[DFT (r2SCAN)] Ca2Ga2Te [R-3m]: density = 4.34 g/cm³, energy above competing phases = 60 meV/atom, cohesive energy = 3.49 eV/atom, states at Fermi level = 0.21 per eV per atom
[DFT (r2SCAN)] tetragonal Li2CuNbS4 [P-42m]: computed band gap = 2.23 eV
[DFT (r2SCAN)] hexagonal rubidium hexafluorogermanate [P63mc] (remark: without LO-TO splitting): highest zone-center phonon = 624 cm-1
[DFT (r2SCAN)] orthorhombic mercuric oxide: density = 10.74 g/cm³, energy above competing phases = -389 meV/atom, cohesive energy = 2.05 eV/atom [observed: density = 11.1 g/cm³ (montroydite), cohesive energy = 401.32 kJ/mol, or 2.0797 eV per atom (enthalpy of atomisation at 298 K)]
[r²SCAN+rVV10] rhombohedral Sn4As3 [R-3m]: volume = 24.9 Å³/atom [observed: volume = 24.76 Å³/atom (diffraction)]
[DFT (r2SCAN)] La2GaSiH3 [Amm2]: formation energy = -0.73 eV/atom
[G0W0@r²SCAN (with r²SCAN's spin-orbit coupling added)] orthorhombic Zn(NH3)CN2 [P212121]: computed least direct gap by G0W0 with spin-orbit coupling = 5.68 eV, computed excess of the least direct gap over the band gap by G0W0 with spin-orbit coupling = 0.05 eV
[DFT (r2SCAN)] orthorhombic Tm3ScNi8Sn4 [Pmm2]: volume = 16.6 Å³/atom
[r²SCAN+rVV10] rhombohedral Ba2SrTeO6 [R-3]: magnetic moment = 0.00 μB/atom
[DFT (r2SCAN)] C49 titanium disilicide: volume = 14.2 Å³/atom [observed: TiSi2 (Fddd): volume = 14.14 Å³/atom (diffraction)]
[r²SCAN+rVV10] monoclinic Na4CuAuAs2 [C2/m]: density = 4.96 g/cm³, energy above competing phases = -11 meV/atom, cohesive energy = 2.84 eV/atom
[hybrid DFT (HSE06)] antifluorite distrontium silicide: formation energy = -0.39 eV/atom [observed: Sr2Si (Pnma): formation enthalpy = -119.1 kJ/mol (powder, 298 K, Knudsen effusion mass spectrometry and weight loss)]
[DFT (r2SCAN)] tetragonal BaCu2Sb2 [I4/mmm]: magnetic moment = 0.00 μB/atom
[r²SCAN+rVV10] orthorhombic RbVTeO6 [Ima2]: volume = 13.9 Å³/atom
[DFT (r2SCAN)] monoclinic rubidium dititanate (Rb2Ti2O5) [C2/m]: density = 3.85 g/cm³, energy above competing phases = -12 meV/atom, cohesive energy = 5.69 eV/atom
[DFT (r2SCAN)] orthorhombic Nb2AlB2 [Cmmm] (remark: the magnetic order is undecided): magnetic moment = 0.09 μB/atom